Calculated properties

LaAg3Ni4O12 (Im-3), (110) surface; r²SCAN; surface formation energy: 1.22 J/m2
Eu3CdO (europium cadmium oxide) (Pm-3m); r²SCAN; theoretical density: 7.57 g/cc; decomposition energy ΔEd (compound minus competing phases): 2 meV per atom; cohesive energy per atom: 3.46 eV/atom; N(EF): 1.24 per eV per atom
PrCuGe2 (praseodymium copper germanide) (Cmcm); r²SCAN; theoretical density: 7.43 g/cc; decomposition energy ΔEd (compound minus competing phases): -1 meV per atom; N(EF): 0.22 per eV per atom
MgScAlO4 (R3m); a learned potential, quasi-harmonic to first order, on a structure that the potential relaxed and DFT didn't; αL (directional avg., 300 K, ML potential): 5.5 ppm/°C; average coefficient of linear thermal expansion between 300 and 1000 K from a machine-learned interatomic potential: 7.4 ppm/°C; MLIP-predicted mode-averaged Gruneisen parameter at T = 300 K: 1.10; (∂P/∂T)_V at 300 K from a machine-learned interatomic potential: 2.95 MPa/K; linear thermal expansion coefficient along the a axis at 300 K from a machine-learning potential: 6.2 ppm/°C; MLIP-predicted axial thermal expansion coefficient αb at 300 K: 6.2 ppm/°C [lab value: MgScAlO4 (R-3m): linear thermal expansion coefficient = 5.837 10⁻⁶/K (in the basal plane, 273 K, high-resolution XRD); MgScAlO4 (hexagonal, R-3m): linear thermal expansion coefficient = 6.2 10⁻⁶/K (along a)]
intermetallic TiAuAl (P63/mmc), (10-13) slab; r²SCAN; surface formation energy: 1.57 J/m2
HfNb2C2 (hafnium niobium carbide) (C2/c), (131) slab; r²SCAN; surface formation energy: 2.11 J/m2
Ga2SiO5 (Pnnm); r²SCAN, Reuss's bound at 300 K; bulk modulus (Reuss bound) at 300 K calculated with r²SCAN: 132.8 GPa
Mg6SiO8 (Fm-3m); derived from diffusion Monte Carlo on cohesion (with LDA's fixed nodes) and from the RPA on formation and cohesion (on r²SCAN's orbitals); RPA underestimate of E_coh: 0.18 eV/atom
TlLa3O6 (Ibca), no spin; r²SCAN; heat of formation: -2.90 eV/atom
Ti5NbFe4 (R-3m); revTPSS; heat of formation: -0.23 eV/atom
Pt6Si5 (platinum silicide) (P21/m); r²SCAN; bulk modulus B0: 198 GPa
LaPd2Ga2 (P4/nmm), (103) surface; r²SCAN; work function: 3.83 eV
TaFeSi (tantalum iron silicide) (Pnma); r²SCAN; bulk modulus B0: 196 GPa
As4S3 (Pnma), (211) slab; r²SCAN+rVV10; surface formation energy: 0.17 J/m2
YF3 (Pm-3m); r²SCAN+rVV10; theoretical density: 2.96 g/cc; decomposition energy ΔEd (compound minus competing phases): 165 meV per atom; cohesive energy per atom: 6.13 eV/atom [lab value: YF3 (Pnma): density = 5.069 g/cm³, cohesive energy = 6.14 eV per atom (heats of formation)]
Fe2Co3 (I4/mmm), (001) surface; r²SCAN; surface formation energy: 2.82 J/m2